Crystal  Symmetry  Functional  Result  observed
CaSn2S4  Ama2, No. 40  r2SCAN+rVV10  tin 5s occupation number per atom 1.5; band center ε_5s − E_VBM of occupied Sn states -6.67 eV; tin 5p occupation number per atom 1.8; sulfur 3p occupation number per atom 4.8; band center ε_3p − E_VBM of occupied S states -2.67 eV  -
Rb2Ni2PuS4  C2/m, No. 12  r2SCAN  Ni local moment -1.08 μB; Pu local moment 4.53 μB  -
C13H15NO6  P-1, No. 2  r2SCAN+rVV10  carbon 2p occupation number per atom 2.6; band center ε_2p − E_VBM of occupied C states -4.48 eV; hydrogen 1s occupation number per atom 0.6; band center ε_1s − E_VBM of occupied H states -5.70 eV; oxygen 2p occupation number per atom 4.6; band center ε_2p − E_VBM of occupied O states -3.47 eV  -
AgF2  Cmce  HSE06  calculated min. direct gap 2.75 eV  AgF2 (alpha-AgF2, Pbca): band gap = 2.2 eV (ceramic, spectroscopic ellipsometry)
YSc2Al2  Cmcm, No. 63  r2SCAN  CIE 1976 lightness 80; CIELAB a* -1; b* value 4; C*ab 4  -
CaCuSi  I41md, No. 109  r2SCAN  average net Bader charge per Ca atom 1.41 e; average net Bader charge per Cu atom -0.63 e; average net Bader charge per Si atom -0.78 e  -
MnTi3Se6  R-3, No. 148  r2SCAN  formation energy per atom -1.27 eV per atom  -
Ba2IrGa2  R-3m, No. 166  r2SCAN+rVV10  d ln μ/d ln V of the magnetic moment μ 1.14; bulk modulus 22.5 GPa  -
C9H15N9OZn  Cc, No. 9  r2SCAN+rVV10  modulus of elasticity in shear 6.0 GPa; Young's modulus 16.5 GPa; Poisson coefficient 0.37; density 1.69 g cm⁻³; bulk modulus 20.3 GPa; A^U 0.90  -
RbAgZrTe2S  P21/m  r2SCAN+SOC  spin splitting ΔEVB 0.00 meV; spin-splitting coefficient αVB 0.00 eV Å; spin splitting ΔCB 0.00 meV; CB spin-splitting coefficient α 0.00 eV Å  -
CaCeReH6  F-43m, No. 216  r2SCAN  opposite-spin valence band edge below the VBM 0.95 eV; E_CBM(opposite spin) − E_CBM 0.29 eV  -
La3AgZn  Cmcm  r2SCAN  D(EF) 0.93 per eV per atom  -
Cs2NbV3F12  R-3m, No. 166  r2SCAN+U  formation energy per atom -3.12 eV per atom  -
C22H18N4O4  P-1, No. 2  r2SCAN+rVV10  Pugh's ratio B/G 2.38; speed of sound (longitudinal) 4.18 km/s; S-wave velocity VS 2.17 km/s; Debye velocity 2.43 km/s; Debye characteristic temperature 349 K; κph,min 1.1 W/(m K)  -
YGeTe4  Cmc21, No. 36  r2SCAN+rVV10  ⟨V_Bader⟩(Y) 15.9 Å³; ⟨V_Bader⟩(Ge) 22.0 Å³; ⟨V_Bader⟩(Te) 38.2 Å³  -
EuNiB3O7  Cmme  r2SCAN+U  main component Vzz of the EFG tensor at Ni -4.44 ×10²¹ V/m²; EFG asymmetry (Ni) 0.23; modulus of the nickel nuclear quadrupole coupling e²Qq/h 17.4 MHz; maximum nickel nuclear quadrupole resonance (NQR) frequency 8.78 MHz  -